First-principles data

With GGA-PBE, we obtain for the (110) surface of SnSiO4 (I41/amd) (7.0 Å film) an EA of 6.1 eV. With SevenNet-0+D3(BJ) (machine-learned potential), we obtain for a (112̄0)-oriented surface of ordered Cd₀.₅Zn₀.₅Te (P3m1) (slab thickness = 4.4 Å) a surface energy σ of 0.3 J/m^2. With GGA-PBE, we obtain for CsRbH4P2O8 (Pm) a formation energy per atom of -1.8 eV atom⁻¹. With GGA-PBE, we obtain for a (101̄0)-oriented surface of zirconium(III) nitride (P6₃/mmc) (slab thickness = 5.5 Å) a surface energy σ of 1.9 J/m^2. With optB86b-vdW, we obtain for a (110)-oriented surface of chalcopyrite zinc germanium diphosphide (I4̄2d) (slab thickness = 9.7 Å) an EA of 4.7 eV. Experimentally, ZnGeP2 (I-42d) has an electron affinity of 3.58 eV. Calculations on a (112̄0)-oriented surface of Pb₃S₂Se (P3̄m1) (slab thickness = 6.3 Å) with GGA-PBE yield an E_vac − EF of 4.2 eV. Calculations on NaLiSe (F4̄3m) with SCAN yield a hole conductivity effective mass (directional harmonic mean) of 0.780 m0. With GGA-PBE, we obtain for a (010)-oriented surface of ditantalum pentoxide (Cmmm) (slab thickness = 6.5 Å) an EA of 3.7 eV. In the lab, Ta2O5 (phase not stated) shows an electron affinity of 3.3 eV. Calculations on a neutral Pt-site vacancy (V(Pt)) (site 1 of 3) in ordered PtS₀.₅Se₁.₅ (P3̄m1) (36-atom supercell, referenced to the pure elements) with PBE+D3(BJ) yield an energy of formation of 2.5 eV. With GGA-PBE, we obtain for a neutral As interstitial (Asᵢ) in ordered Ga₀.₇₅Al₀.₂₅As (P1) (32-atom supercell, referenced to the pure elements) an energy of formation of 3.2 eV. Calculations on B2 CoFe (Pm-3m) with MEAM (force field) yield a volume per atom of 12 Å³/atom. Experiment gives it a volume of 11.66 Å³/atom (diffraction). With GGA-PBEsol, we obtain for a (001)-oriented surface of CoNiAl₂ (P2₁) (slab thickness = 13.7 Å) an E_vac − EF of 4.5 eV. With GGA-PBEsol, we obtain for WRuO₄ (Cmmm) a formation energy per atom of -1.6 eV atom⁻¹. Calculations on a (010)-oriented surface of ordered Si₂.₅Ge₁.₅C (Cm) (slab thickness = 5.3 Å) with MACE-MPA-0 (machine-learned potential) (remark: doubtful: the cell's symmetry or starting geometry may have kept it from a lower structure) yield a surface energy σ of 0.9 J/m^2. Calculations on a (110)-oriented surface of 3C-carborundum (F4̄3m) (6.2 Å thick hydrogen-passivated film) with WC (remark: doubtful: it includes the strain energy of another functional's geometry) yield a surface energy referenced to the bulk and molecular H₂ of -0.087 J/m^2. With GGA-PBEsol, we obtain for L12 Pd3Pt (Pm-3m) a volume per atom of 15 Å³/atom. With r²SCAN, we obtain for a (100)-oriented surface of Ca₃H₂I₄ (I4/mmm) (slab thickness = 13.4 Å) a film thickness t from the outermost nuclear positions of 13.40 angstrom and a minimum nearest-neighbour distance of 2.109 angstrom. Calculations on a (0001)-oriented surface of InGaO₃ (R3̄) (slab thickness = 4.8 Å) with GGA-PBE yield a valence band maximum below the vacuum level of 5.3 eV. With LDA, we obtain for a two-dimensional (2D) nanosheet of Bi₂Sb₂SeTe₂S₃ (remark: doubtful: it includes the strain energy of another functional's geometry) a ΔE_mix vs. isostructural 2D Bi₂Sb₂SeTe₅ and 2D Bi₂Sb₂SeS₅ of -3.657 meV/atom. With PBE+rVV10L, we obtain for a (010)-oriented surface of VWSi₄ (Cmmm) (slab thickness = 7.8 Å) (remark: doubtful: it includes the strain energy of another functional's geometry) a surface energy σ of 2.6 J/m^2. With HSEsol, we obtain for a Sr atom occupying a La lattice site (Sr(La)) in lanthanum yttriate (P3̄m1) (1-in-6 replacement) a calculated max. energy gap near EF of 4.787 eV, a calculated E_LUMO − E_HOMO of 0.000 eV, a net magnetic moment of the simulation cell (spin only) of 1 μ_B and a highest spin magnetic moment among all atomic sites of 0.192 μ_B. Calculations on a two-dimensional (2D) nanosheet of Ga₃Se₂S (Cm) (1-layer) with HSE06@PBE yield an EA of 3.4 eV. Calculations on InGa₅P₅Sb (P3m1) with LDA yield a length of lattice vector a of 3.931 angstrom and a lattice constant c of 19.50 angstrom. Calculations on a neutral N interstitial (Nᵢ) in Hf₄CN₃ (Pm3̄m) (32-atom supercell, referenced to the pure elements) with PET-OMat-S (machine-learned potential) yield an energy of formation of 2.9 eV.